Measurements on undoped GeS2 (phase not stated) find a band gap of 3.4 eV.
Task: estimate the evGW0@r2SCAN result for a Pb(Ge) center in GeS2 (P42/nmc) (substituted fraction x = 1/18).
Answer: calculated largest E_g near the Fermi energy 2.058 eV and calculated ε(lowest unoccupied) − ε(highest occupied) 2.058 eV

When undoped AlAs (F-43m) is measured, the band gap is 2.16 eV (298 K).
Q: What does M08-SO give for Br substituting for As in zinc-blende AlAs (F-43m) (1 in 27)?
A: The calculated largest E_g near the Fermi energy is 2.520 eV.

Task: estimate the HSE06 result for an Ag(Cu) center in Mg2CuInS4 (I-42m) (substituted fraction x = 1/4).
Answer: calculated largest E_g near the Fermi energy 2.479 eV and calculated ε(lowest unoccupied) − ε(highest occupied) 2.479 eV

Q: What does PBEsol give for a Ba(La) center in Mg2LaNbN4 (Pmn21) (substituted fraction x = 1/4)?
A: The calculated largest E_g near the Fermi energy is 2.173 eV and the calculated ε(lowest unoccupied) − ε(highest occupied) is 0.000 eV.

Q: What does PBE0 give for In4AsSb3 (I-42m)?
A: The calculated largest E_g near the Fermi energy is 0.731 eV and the calculated ε(lowest unoccupied) − ε(highest occupied) is 0.731 eV.

Task: estimate the HSE06 result for a Br(S) center in ordered Mg0.25Cd0.5Hg0.25S (I-42m) (substituted fraction x = 1/16).
Answer: calculated largest E_g near the Fermi energy 2.021 eV and calculated ε(lowest unoccupied) − ε(highest occupied) 0.000 eV

Task: estimate the HSE06 result for a Mg(i)× center in ordered Mg0.2Cd0.4Zn0.4O (Cm) (30-atom supercell).
Answer: calculated largest E_g near the Fermi energy 1.273 eV and calculated ε(lowest unoccupied) − ε(highest occupied) 1.273 eV

Q: What does HSE06 give for a V(O)× center (next to 3 Si and 1 Zn) in Zn2GeSi2O8 (C2/m) (39-atom supercell)?
A: The calculated largest E_g near the Fermi energy is 3.345 eV and the calculated ε(lowest unoccupied) − ε(highest occupied) is 3.345 eV.

In the lab, undoped ZrO2 (P21/c) shows a band gap of 5.5 eV.
Task: estimate the DD-RSH-CAM result for Mo substituting for Zr in monoclinic ZrO2 (P21/c) (1 in 8) (remark: doubtful).
Answer: calculated largest E_g near the Fermi energy 4.471 eV

Task: estimate the DD-RSH-CAM result for Cs2Cd2SPo2 (C2/m).
Answer: calculated largest E_g near the Fermi energy 2.131 eV and calculated ε(lowest unoccupied) − ε(highest occupied) 2.131 eV

Q: What does r²SCAN give for an Ag(Ge) center (site 3 of 3) in triclinic CaGe2O5 (substituted fraction x = 1/8) (remark: doubtful)?
A: The calculated largest E_g near the Fermi energy is 1.590 eV.

Task: estimate the HSE06 result for an Ag(Cu) center in Be2CuGaSe4 (I-42m) (substituted fraction x = 1/4).
Answer: calculated largest E_g near the Fermi energy 2.752 eV and calculated ε(lowest unoccupied) − ε(highest occupied) 2.752 eV